Task: estimate the PBEsol result for a neutral missing Se atom in a sheet of NbSe2 (niobium(IV) selenide) (36 atoms per supercell).
Answer: density of states within about 0.4 eV of the Fermi level 0.378 states/eV per atom

Q: What does HSE06@PBE give for a nanosheet of AlB3N4?
A: The electron affinity is 1.3 eV.

Q: What does EAM (force field) give for PdCo2Fe (P4mm, #99)?
A: The lowest optical phonon at the zone centre (negative if imaginary) is 122.6 cm⁻¹.

Task: estimate the PBEsol result for neutral interstitial C in B27 titanium monosilicide (32 atoms per supercell).
Answer: density of states within about 0.4 eV of the Fermi level 0.443 states/eV per atom

Q: What does r2SCAN give for a neutral missing O atom (site 1 of 2) in Rh2O3(II)-type diindium trioxide (40 atoms per supercell)?
A: The mean outward shift of the defect site's first shell of neighbours is -0.027 Å and the largest shift of a host atom is 0.180 Å.

Q: What does r2SCAN give for a nanosheet of InSbTe2Se (remark: doubtful: it includes the strain energy of another functional's geometry)?
A: The energy of mixing from InSbSe3 and InSbTe3 as such sheets is 3.536 meV/atom.

Q: What does r2SCAN+rVV10 give for a sheet of BiSbTe3 (R3m) (2 layers)?
A: The calculated smallest direct gap is 0.607 eV.

Task: estimate the LDA result for VPBr (P63mc).
Answer: net magnetic moment 0.0 μB/atom

Task: estimate the PBE result for a sheet of WMoTe4.
Answer: electron affinity 3.7 eV

Q: What does SevenNet-0 (machine-learned potential) give for a substitutional Sb impurity at the Se site in ZrSSe (P-6m2, #187) (sublattice concentration 1/8) (remark: doubtful: it includes the strain energy of another functional's geometry)?
A: The substitution energy is 2.2 eV.

Q: What does PBE give for a (10-10)-oriented surface of CdI2-type rhodium ditelluride (film 10.2 angstroms in thickness) (remark: doubtful: it includes the strain energy of another functional's geometry)?
A: The surface energy is 0.7 J/m2.

Q: What does PBEsol give for PtCo (R-3m, #166)?
A: The net magnetic moment is 1.1 μB/atom.
In the lab, PtCo (CuAu type, P4/mmm) shows a saturation moment per atom of 1 μB (0 K, ordered state).

Task: estimate the r2SCAN+D4 result for Hg3MgS4 (P3m1, #156).
Answer: volume 25 Å³/atom

Q: What does r2SCAN+D4 give for F substituting for O (site 3 of 3) in Sb2O5 (Cmcm) (1 in 30) (remark: doubtful: it includes the strain energy of another functional's geometry)?
A: The substitution energy is 0.2 eV.

Task: estimate the PBEsol result for a (110)-oriented surface of chalcopyrite silver indium disulfide (I-42d, #122) (film 8.2 angstroms in thickness).
Answer: calculated band gap 1.2 eV
When bulk AgInS2 (I-42d) is measured, the band gap is 1.86 eV (300 K, polarized electroreflectance).

Q: What does PBE+D3(BJ) give for a nanosheet of Ga2In4Se5S (Cm, #8) (2-layer slab)?
A: The mean electron effective mass is 0.17 m_e.